Calculated properties

With r2SCAN+rVV10, we obtain for B$_3$N$_3$H$_3$F$_3$ (R$\bar{3}$c, No. 167) a number of 2p electrons per boron atom in filled states of 1.1, a VBM-referenced center of mass of the occupied B 2p partial DOS of -4.71 eV, a number of 2p electrons per nitrogen atom in filled states of 4.3, a VBM-referenced center of mass of the occupied N 2p partial DOS of -3.95 eV, a number of 1s electrons per hydrogen atom in filled states of 0.4 and a VBM-referenced center of mass of the occupied H 1s partial DOS of -5.99 eV.

Experimentally, TaCr2 (P63/mmc) has a volume of 14.11 Å³/atom (diffraction). With r²SCAN, we obtain for hexagonal Laves phase TaCr$_2$ an atomic volume of 14 A^3/atom.

Calculations on Fe$_3$Pt$_4$Cu$_2$ (C2/m, No. 12) with r2SCAN + spin-orbit coupling yield a magnetocrystalline anisotropy energy per unit volume of 0.41 MJ/m³, a MCA energy of 0.10 meV per magnetic atom, a magnetic anisotropy field H$_K$ of 1.0 T, a magnetic hardness parameter of 0.69, a theoretical (BH)_max of 213 kJ/m³ and a spin magnetization of 1.03 T.

With HSE06, we obtain for LaTeF (P6$_3$/mmc, No. 194) a computed E$_g$^dir of 1.65 eV, a computed fundamental gap including spin–orbit effects of 1.35 eV and a computed minimum vertical band gap in the presence of SOC of 1.35 eV.